Formula; Symmetry; System; Method; Result; expt.
MnNiRuSn; F-43m; -; r2SCAN; magnetic moment 1.25 μ_B/atom; MnNiRuSn (alloy, L2_1-type with Ni/Ru disorder on 4c/4d, Fm-3m): saturation moment per atom = 0.4425 μB (3 K, SQUID magnetisation)
Ta6Os3Cu; R3m; -; PBE; formation energy -0.21 eV atom⁻¹; -
CaMnO2; P4_2/mmc; -; r²SCAN+U; V/N 12.3 Å3/atom; -
lutetium oxychloride; R-3m; -; HSE06+D3; calculated band gap 6.03 eV; -
Pt4SeS3; P-4m2; -; r²SCAN+D4; formation energy -0.49 eV atom⁻¹; -
NaAlS2; R-3m; compare: structure; PBEsol against the same structure; PBEsol total energy minus that of the lower structure in the attempt's report -15 meV atom⁻¹; -
Rh5B; Cmcm; -; r2SCAN; "maximum atomic magnetic moment μ_max 0.11 Bohr magnetons; magnetisation μ_0M 0.07 T; absolute value of the spin polarization at E_F 6 %; ferromagnetic stabilization energy relative to the lowest competing magnetic order 0.0 meV per magnetic atom"; -
Mg2MnWO6; Pc; -; r²SCAN+U; magnetic moment 0.00 μ_B/atom; -
Ni6AlTe2; I4mm; -; r2SCAN; magnetic moment 0.00 μ_B/atom; -
ZnAlPSe; Pmc2_1; start: r²SCAN; GW (G0W0 from r²SCAN); calculated band gap 3.52 eV; -
bismuthinite (bismuth sulfide); -; -; PBEsol; formation energy -0.40 eV atom⁻¹; formation enthalpy = -143.1 kJ/mol (orthorhombic, 298 K)
D019 Fe3Ga; P63/mmc; -; r2SCAN; "ρ 8.07 g cm⁻³; E_coh 4.30 eV atom⁻¹; total density of states (TDOS) at E_F 0.492 per eV per atom"; -
Li6MgPb2; P3m1; -; r2SCAN; magnetic moment 0.00 μ_B/atom; -
FeOsO4; I4_1md; -; r²SCAN+U; calculated band gap 0.15 eV; -
rubidium germanium chloride; R3c; -; HSE06; calculated band gap 2.70 eV; RbGeCl3 (P21/m): optical gap = 3.9 eV (powder, UV-visible absorption edge)
Co3TiSe4; P-4; -; r²SCAN+rVV10; "ρ 5.33 g cm⁻³; E_coh 4.38 eV atom⁻¹"; -